Ca15Cu16FeO32 in I4/mmm was studied in r2SCAN+U (remark: the magnetic order is undecided), where its largest site-resolved magnetic moment equals 3.65 μ_B and its magnetic polarization J equals 0.06 T.

Within r²SCAN, the (11-20) surface of Nb2Be3Al in P63/mmc is found to have a surface energy σ of 2.58 J/m².

When NbC (Fm-3m) is measured, the formation enthalpy is -140.45 kJ/mol (298 K). rock-salt columbium carbide in Fm-3m, cubic was studied in r²SCAN, where its E_f equals -0.64 eV atom⁻¹.

Within r²SCAN, InSnTe (0001) in R-3m, rhombohedral is found to have a surface energy σ of 0.03 J/m².

Ag2CuAsSe4 (101) in I-4, tetragonal was studied in r²SCAN, where its surface energy σ equals 0.26 J/m².

Within r2SCAN+U, the (110) surface of Mn2TiO4 in P4322 (remark: may be polar) is found to have a surface energy σ of 1.32 J/m².

NiTi6N4 (001) in I4/mmm, tetragonal was studied in r²SCAN (remark: on (001), O next to Ti, H to N), where its H2O dissociated-state energy with the fragments next to each other (r2SCAN meta-GGA) equals -0.33 eV.

The (11-20) surface of Fe4AlGe in P3m1 (slab: large) was studied in r²SCAN, where its E_ads(C) from r2SCAN equals 2.06 eV, its E_ads(O) from r2SCAN equals -0.99 eV and its difference in adsorption energies (C minus O) at the r²SCAN level equals 3.046 eV.

Co2GaSn (110) in Fm-3m, cubic was studied in the study of adsorption in BEEF-vdW (on RPBE's structures), where its BEEF-vdW ensemble uncertainty in the O adsorption energy equals 0.30 eV.

When InAs (F-43m) is measured, the volume is 27.79 Å³/atom (diffraction). InAs (indium monoarsenide) was studied in r2SCAN+rVV10, where its atomic volume equals 28.1 A^3/atom.

Within r2SCAN+U, Zn16W7MoO32 in C2, monoclinic is found to have a modulus of rigidity (G) of 45 GPa and an elastic modulus (E) of 116 GPa.

Pd5BiSe2 (001) in I4/mmm, tetragonal was studied in r²SCAN, where its r2SCAN-calculated adsorption energy E_ads for OH equals 1.72 eV, its r2SCAN-calculated adsorption energy E_ads for OOH equals 4.92 eV and its r2SCAN adsorption energy difference (OH minus OOH) equals -3.198 eV.

Within RPBE, Pd3Sn2Sb in Cmcm (remark: on (310)) is found to have a double-layer capacitance (RPBE) of 17.3 μF/cm² and a DFT-RPBE potential of zero charge (pzc) of -0.47 V.

Within r²SCAN, Hf3TiN2 in C2/m is found to have a modulus of rigidity (G) of 118 GPa and an elastic modulus (E) of 294 GPa.

Within r2SCAN, against HSE06's band edges, Cu(i) in orthorhombic tin(II) tungstate is found to have an energy separation between the deepest defect level and the nearest band edge of 0.70 eV.

K6CdTe4 in P63mc, hexagonal was studied in r2SCAN+rVV10, where its net spin moment equals 0.00 Bohr magnetons per atom.

Sr2ZnN2 in I4/mmm, tetragonal was studied in r2SCAN+rVV10, where its calculated band-gap energy equals 1.10 eV.

C(i) in Sc2MgO in R-3m, rhombohedral was studied in r²SCAN (remark: with one O atom pushed out of its site, with the framework broken), where its binding energy Eb of one inserted C atom equals 1.48 eV.

LiPH2S2 in C2/m, monoclinic was studied in r2SCAN+D4, where its E_f equals -0.55 eV atom⁻¹.

Within r²SCAN, the (11-20) surface of LiCu6Au12 in R-3 is found to have a WF of 4.45 eV.

Within r2SCAN+rVV10, Sc3S2 (01-18) in R-3m, rhombohedral is found to have a WF of 2.96 eV.

Within r²SCAN, SrAl2O4 in C2 is found to have an εs of 10.6.

Ca23ZnSn4O32 in Cmmm, orthorhombic was studied in r2SCANh, where its net spin moment equals 0.00 Bohr magnetons per atom.

A dilute P solute in LaIrSi3 in I4mm, tetragonal was studied in r²SCAN, where its phosphorus heat of solution equals -0.84 eV, its enthalpy of solution of P at saturation equals 0.53 eV, its ΔV_rel(P) equals 0.5 Å³ and its heat of solution at saturation minus that from the element equals 1.37 eV.